SiAsSe (space group Pnna) was studied in r2SCAN+rVV10, where its elastic shear modulus equals 19 GPa and its E-modulus equals 48 GPa.
LiSi2N3 (space group Cmc2_1) was studied in r2SCAN, where its elastic shear modulus equals 132 GPa and its E-modulus equals 314 GPa.
Within r2SCAN, Sc5SbSe4 (space group Immm) is found to have an elastic shear modulus of 44 GPa and an E-modulus of 113 GPa.
Within PBEsol, YGe (space group Pnma) is found to have an elastic shear modulus of 63 GPa and an E-modulus of 153 GPa.
Within r2SCAN, Pt4Bi3Sb5 (space group Pm) is found to have an elastic shear modulus of 46 GPa and an E-modulus of 121 GPa.
TiWPd6 (space group P6_3/mmc) was studied in r2SCAN, where its elastic shear modulus equals 87 GPa and its E-modulus equals 230 GPa.
Within r2SCAN+U, TiWO5 (space group Pnma) is found to have an elastic shear modulus of 39 GPa and an E-modulus of 102 GPa.
zinc-blende GaAs (space group F-43m) was studied in r2SCAN+rVV10, where its elastic shear modulus equals 48 GPa and its E-modulus equals 118 GPa. In experiments on it, the shear modulus is 46.6 GPa and the Young's modulus is 117 GPa.
Li2Ni2Ga3 (space group R3m) was studied in r2SCAN, where its elastic shear modulus equals 39 GPa and its E-modulus equals 103 GPa.
Within r2SCAN, BiNbO5 (space group Cc) is found to have an elastic shear modulus of 60 GPa and an E-modulus of 152 GPa.
Within r2SCAN, Ti2Bi (space group I41/acd) is found to have an elastic shear modulus of 31 GPa and an E-modulus of 81 GPa.
Within r2SCAN, Mn3TiN4 (space group Pm-3m) is found to have an elastic shear modulus of 144 GPa and an E-modulus of 354 GPa.